Computed values

Within GGA-PBEsol, Ga3AlAsSb3 (P3m1, No. 156) is found to have a bulk modulus of 55 GPa.
Within r²SCAN, Sc4As3Se (Cmmm, No. 65) is found to have a volume of 20.5 Å³ per atom.
Hf2ZrTiO8 (Cmm2, No. 35) was studied in r²SCAN, where its lattice constant a equals 6.754 Å, its lattice constant b equals 6.776 Å, its lattice constant c equals 6.336 Å, its density equals 7.147 g/cm³, its mean distance to the nearest neighbour equals 2.021 Å and its shortest distance from Hf to its first shell of neighbours equals 2.061 Å.
Within r²SCAN, Mg5S4Se (I4/mmm, No. 139) is found to have a formation energy of -1.64 eV per atom.
In3AlP2Sb2 (P3m1, No. 156) was studied in HSE06, where its bulk modulus equals 56 GPa.
BaCoF6 (R-3m, No. 166) was studied in r²SCAN, where its volume equals 14.0 Å³ per atom.
MgBePH (P3m1, No. 156) was studied in MACE-MPA-0 (machine-learned potential), where its volume equals 12.2 Å³ per atom.
Zn2SeTe (R3m, No. 160) was studied in HSE06, where its volume equals 26.0 Å³ per atom.
Within PET-OMat-S (machine-learned potential), Sr2Au2PAs (P-6m2, No. 187) is found to have an elastic constant C44 of 26.64 GPa, a Poisson's ratio (Hill average) of 0.267, a longitudinal speed of sound in a polycrystal of 3.678 km/s, a transverse speed of sound in a polycrystal of 2.074 km/s and an elastic Debye temperature of 236.2 K.
Within vdW-DF-C09, ZrNbMo (Imma, No. 74) (remark: doubtful: it includes the strain energy of another functional's geometry) is found to have a formation energy of -0.06 eV per atom.
Within r²SCAN+D3(BJ), LaFBr2 (P63/mmc) (+1.5% uniaxial strain along [11-20], other dimensions held) is found to have a calculated band gap of 4.07 eV.
Ba2ZnIn3 (Cm) (on the lattice of Ba2MgIn3) was studied in r²SCAN+SOC, where its density of states within about 0.2 eV of the Fermi level equals 0.461 states/eV per atom.
Ag2Al2Se3Te (C2, No. 5) was studied in AK13, where its mean electronic relative permittivity equals 5.639 and its long-wavelength refractive index (mean over directions) equals 2.375.
La2Mn2O3Te2 (I4/mmm, No. 139) ((100) plane strained biaxially by -1.6%) was studied in GGA-PBEsol, where its volume equals 18.6 Å³ per atom.
Within AM05, Ti4Mo3Ir (Pmmm, No. 47) is found to have a volume of 15.0 Å³ per atom.
Al5PSb4 (R3m, No. 160) (under 3 GPa) was studied in r²SCAN, where its volume equals 26.4 Å³ per atom.
indium(III) phosphide ((110) plane strained biaxially by +2%, remaining dimensions unchanged) was studied in HSE06 (remark: without LO-TO splitting), where its highest zone-center phonon frequency equals 287 cm⁻¹. Measurements on unstrained InP (zinc blende, F-43m) find a highest zone-centre phonon of 305 cm⁻¹ (single crystal, 300 K, Raman scattering).
TiV2Co6Sn3 (Immm, No. 71) (under 4 GPa) was studied in r²SCAN, where its lattice constant a equals 4.203 Å, its lattice constant b equals 5.998 Å, its lattice constant c equals 12.62 Å, its density equals 8.974 g/cm³, its mean distance to the nearest neighbour equals 2.573 Å and its shortest distance from Sn to its first shell of neighbours equals 2.569 Å.
Na2ZnGeS3Te (Cm, No. 8) was studied in WC (remark: doubtful: it includes the strain energy of another functional's geometry), where its formation energy equals -0.67 eV per atom.
Hf2ZrTa3Mn6 (Cmmm, No. 65) was studied in optB86b-vdW, where its net magnetic moment equals 0.09 μB per atom.
Within r²SCAN, Y2AgGa (P4/mmm, No. 123) (keeping the Y2CuGa lattice) is found to have a resistivity times mean free path, ρλ (in the basal plane) of 16.63 10⁻¹⁶ Ω m² and a resistivity times mean free path, ρλ (along c) of 16.46 10⁻¹⁶ Ω m².
SiGe (P-6m2, No. 187) was studied in PET-OMAD-S (machine-learned potential), where its transverse speed of sound in a polycrystal equals 3.427 km/s and its elastic Debye temperature equals 408.9 K.
MgBeHg2S4 (I-42m) was studied in r²SCAN+SOC, where its formation energy equals -0.82 eV per atom.
Within HSE06, cadmium carbodiimide (R-3m, No. 166) (strained +1.2% in shear between [11-20] and [1-100]) (remark: without LO-TO splitting) is found to have a highest zone-center phonon frequency of 2058 cm⁻¹.
Zr2AuZn (Cmmm, No. 65) was studied in PET-OMat-S (machine-learned potential), where its volume equals 19.3 Å³ per atom.
Within r²SCAN+SOC, La3YSc2Se3S3 (Cm) is found to have a formation energy of -2.19 eV per atom.
Within LDA, Cs2Rb2OAt2 (I4/mmm, No. 139) (remark: doubtful) is found to have a mean electronic relative permittivity of 3.411 and a long-wavelength refractive index (mean over directions) of 1.847.
K2AlTlTe4 (I-42m, No. 121) was studied in r²SCAN+D3(BJ)-ATM, where its volume equals 33.4 Å³ per atom.
Within SevenNet-0 (machine-learned potential), CaBi2S3O (Cm, No. 8) is found to have an energy of mixing from CaBi2O4 and CaBi2S4 in the C2/m structure of 66.97 meV/atom.
rocksalt caesium fluoride (uniaxially strained by +0.8% along [001]) was studied in r²SCAN, where its energy relative to the unstrained cell equals 0.128 meV/atom and its uniaxial stress, positive in tension equals 0.356 GPa.
Within r²SCAN, Ti3In (Pm-3n, No. 223) is found to have a formation energy of -0.18 eV per atom.
K2CdGeSe4 (I-4) was studied in HSE06, where its formation energy equals -0.89 eV per atom.